First-principles data

At the HSEsol level, the (100) surface of V2WCr3 [No. 65] (8.3 Å thick) shows a calculated band gap of 0.00 eV.
At the AM05 level, a substitutional chromium impurity at the copper site in hexagonal beta-CuCNS (1-in-8 replacement) shows a total spin magnetic moment of the cell of 5 Bohr magnetons and a largest local magnetic moment (spin contribution) of 4.178 Bohr magnetons.
According to HSE06, the (110) surface of B2 ThSe (10.2 Å thick) has a work function φ of 2.23 eV.
At the PBEsol+SOC level, Hf3Si2 [P4/mbm] shows a density of electronic states g(E) within roughly 0.4 eV on either side of the Fermi level of 0.661 states/eV per atom.
At the PBEsol level, a substitutional tin impurity at the arsenic site (site 3 of 3) in Ga2AlAs3 [No. 9] (1-in-24 replacement) (remark: doubtful) shows a substitution energy of 1.68 eV.
According to PBEsol, a substitutional selenium impurity at the oxygen site in Y2BiO2 [No. 139] (1-in-10 replacement) has a density of electronic states g(E) within roughly 0.4 eV on either side of the Fermi level of 0.135 states/eV per atom.
According to PET-MAD-S 1.6 (machine-learned potential), the (100) surface of CrB-type ZrSi (9.3 Å thick) has an E_surf of 2.41 J/m2.
According to LDA, a neutral missing selenium atom in ordered SnSe0.25Te0.75 [No. 65] (32-site supercell, all Δμ = 0 relative to the elemental phases) has an E_f of 2.32 eV.
According to rVV10, Sn2GeZnO4 [No. 6] has a V/N of 18.2 Å^3/atom.
According to HSE06, a substitutional silver impurity at the magnesium site in chalcopyrite MgSiP2 [No. 122] (1-in-10 replacement) has a calculated widest gap in the density of states around EF of 1.417 eV and a calculated E_LUMO − E_HOMO of 0.000 eV. When undoped MgSiP2 (chalcopyrite, I-42d) is measured, the band gap is 2.34 eV (UV-vis-NIR transmittance).
According to BEEF-vdW, a neutral Sr vacancy in SrPd2In [P63/mmc] (32-atom cell, from the pure elements) (remark: doubtful: it includes the strain energy of another functional's geometry) has an E_f of 3.12 eV.
According to PBEsol, a substitutional silicon impurity at the indium site in ordered In0.2Al0.8P [No. 8] (1-in-5 replacement) has a substitution energy of 0.80 eV.
According to r²SCAN, a neutral missing lanthanum atom in La2Mn3ZnGe4 [No. 115] (supercell size: 30 atoms) has a density of electronic states g(E) within roughly 0.4 eV on either side of the Fermi level of 0.380 states/eV per atom, a spin polarisation of the electronic states near the Fermi level of -24.40 %, a total spin magnetic moment of the cell of 35.06 Bohr magnetons and a largest local magnetic moment (spin contribution) of 3.996 Bohr magnetons.
At the HSE06 level, In substituting for Sn (next to 2 Ge, 1 Si and 1 Sn) in Sn3Ge4Si5 [Cm] (1 in 6) shows a density of electronic states g(E) within roughly 0.4 eV on either side of the Fermi level of 0.087 states/eV per atom.
According to PBEsol, LaYIrGa [No. 38] has a V/N of 23.4 Å^3/atom.
According to r²SCAN, the (110) surface of Hf4NbC2N3 [No. 107] (9.0 Å thick) has a work function φ of 2.49 eV.
At the r²SCAN level, a neutral W-on-Mo antisite in TaW6Mo [P4/mmm] (32-atom cell) shows an average outward movement of the atoms coordinating the defect site of 0.003 Å and a maximum host-atom displacement Δr_max of 0.003 Å.
According to HSE06, CsBaIrH6 [No. 216] has a calculated band gap of 4.13 eV.
At the PBEsol level, ZrSc2Ir6Co3 [No. 12] shows a net magnetization of 0.12 μ_B/atom.
According to r2SCAN+rVV10, CdSn2Se3 [No. 139] has a density of electronic states g(E) within roughly 0.4 eV on either side of the Fermi level of 0.101 states/eV per atom.
According to SOGGA, a substitutional potassium impurity at the barium site (10-fold site) in BaIrO3 [No. 15] (1-in-6 replacement) has a density of electronic states g(E) within roughly 0.4 eV on either side of the Fermi level of 0.627 states/eV per atom.
According to optPBE-vdW, neutral antisite yttrium on the silver sublattice in BaYAgSSe2 [No. 63] (supercell size: 36 atoms) (remark: doubtful: the moment doesn't fit the electron count, so bands are partly filled on this k-mesh) has a total spin magnetic moment of the cell of 1.248 Bohr magnetons and a largest local magnetic moment (spin contribution) of 0.316 Bohr magnetons.
According to r²SCAN, a slab model of the (100) surface of Ag4Zn5 (film thickness ~8 Å, {110}-oriented with respect to the parent cubic axes, Mg in place of the outermost Ag) has a calculated band gap of 0.00 eV.
According to HSE03, a substitutional vanadium impurity at the gallium site in wurtzite GaN [No. 186] (1-in-24 replacement) has a calculated E_LUMO − E_HOMO of 2.014 eV, a total spin magnetic moment of the cell of 2 Bohr magnetons and a largest local magnetic moment (spin contribution) of 1.613 Bohr magnetons.